Simulation summary

formula & space group & case & theory & remark & result & lab value \\
\hline
Cu3Al & I4/mmm & Pd substituting for Cu (site 2 of 2), 4.17% Pd & HSE06 & - & N(E) within ~0.4 eV of E$_F$ 0.230 states/eV per atom & - \\
CuSiO$_3$ & Pmma & Au$_{\mathrm{Cu}}$, 1 in 6 & r²SCAN & not the ground state & theoretical widest gap in the density of states around E$_F$ 1.163 eV; theoretical gap between the highest occupied and lowest unoccupied levels 0.548 eV & undoped CuSiO3 (dehydrated dioptase, R-3): band gap 3.52 eV (powder, 300 K, UV-VIS reflectance) \\